Crystal; Space group; System; observed; Functional; Remark; Result
Mg3MnO4; Cmmm; -; -; N12-SX; -; theoretical electronic band gap 3.72 eV
CO₂; P4₂/mnm; at 2 GPa; -; LDA; -; softest optical mode frequency at q = 0 (negative if unstable) 143.1 1/cm
Sr₃HfTiO₇; I4mm; +0.75% biaxial strain in the (110) plane; -; r2SCAN; -; strain component in the direction normal to (110) -0.506 %
LiNbPt₂; P4/mmm; +2% biaxial strain in the (001) plane; -; PBEsol; -; atomic volume 14.4 A^3/atom
MnCu₅P; P4/mmm; -; -; MGGAC; -; net magnetic moment μ 0.67 μB/atom
Pb2Sn4MgCdTe8; Fmmm; -; -; SOGGA; -; heat of formation -0.36 eV/atom
RbKH₂S₂O₆; P1; +1.5% uniaxial strain along [001]; -; HSE06; -; "cell length a 5.000 Å; unit cell dimension b 5.850 Å; c-axis length 6.809 Å; density ρ 2.621 g/cm^3; mean nearest-neighbor separation 1.547 Å; shortest S–X distance (X in the first shell) 1.478 Å"
AlB2-type PuB₂; -; -; -; HSE06; not the ground state; net magnetic moment μ 1.55 μB/atom
CoGeO₃; Cmcm; on the lattice of MnGeO3; -; r2SCAN; -; net magnetic moment μ 0.60 μB/atom
Sc₅IrIn₄; P4/mmm; -; -; LDA (VWN); -; average DOS within approximately ±0.2 eV of the Fermi level 0.862 states/eV per atom
Hf₃ZrS₅Te₃; P3m1; +2.4% biaxial strain in the (0001) plane, other dimensions held; -; sX-LDA; doubtful: the gap is so narrow that the bands may be crossed or inverted; theoretical electronic band gap 0.12 eV
HfIrAu; Cmcm; -; -; r2SCAN; -; heat of formation -0.66 eV/atom
Y₃Pd₂In₃; P6̄2m; -1.6% biaxial strain in the (0001) plane; -; PET-MAD-S 1.6 (machine-learned potential); -; "E(ε) − E(0) 3.585 meV per atom; average in-plane stress (tensile positive) -1.464 GPa"
Ru4CoAu4; I4/mmm; -1.2% biaxial strain in the (100) plane; -; PBEsol; -; atomic volume 14.6 A^3/atom
Ta5V2; I4/mmm; -; -; PET-OMAD-S (machine-learned potential); -; "elastic stiffness constant C11 229.8 GPa; elastic stiffness constant C12 150.9 GPa; elastic stiffness constant C13 142.1 GPa; elastic stiffness constant C33 238.3 GPa; elastic stiffness constant C44 -6.41 GPa"
Ga₆P₄SbAs; C222; -; -; GW (G0W0 from r²SCAN); -; theoretical minimum direct energy gap 1.629 eV
ZrNi₄Sb; F4̄3m; +2.4% biaxial strain in the (001) plane; -; PET-OMat-S (machine-learned potential); -; "E(ε) − E(0) 5.596 meV per atom; average in-plane stress (tensile positive) 2.783 GPa"
C₃H₅AuClN; P2₁/m; at 8 GPa; -; r²SCAN+D3(BJ); -; hole conductivity effective mass (directional harmonic mean) 1.534 m_0
CsRbPb₂Br₆; P4/mmm; +2.4% shear strain between [110] and [001]; -; DD-RSH-CAM; doubtful: the k-points may have missed a band edge, or a crossing of bands; theoretical minimum direct energy gap 2.914 eV
hexagonal CaH₂; -; started as P63/mmc; CaH2 (Pnma): formation enthalpy = -186.2 kJ/mol, or -0.6433 eV/atom (298 K); r²SCAN+D3(BJ); -; heat of formation -0.65 eV/atom
UPdAs₂; P4/nmm; -; ordered moment = 1.69 μB (for U, 8.7 K, neutron diffraction); PBEsol+SOC; -; "average DOS within approximately ±0.4 eV of the Fermi level 1.273 states/eV per atom; highest spin moment of any atom 1.065 Bohr magnetons; maximum on-site orbital magnetic moment (absolute value) 1.742 Bohr magnetons"
Al₄N₃P; Cm; -; -; MS-B86bl; -; heat of formation -0.89 eV/atom
In₃Al₃N₂As₄; P3m1; -; -; optB88-vdW; -; atomic volume 21.5 A^3/atom
Ba₂BiH; P4/nmm; -; -; vdW-DF3-opt2; without LO-TO splitting; maximum zone-center phonon frequency (no LO-TO splitting) 816 1/cm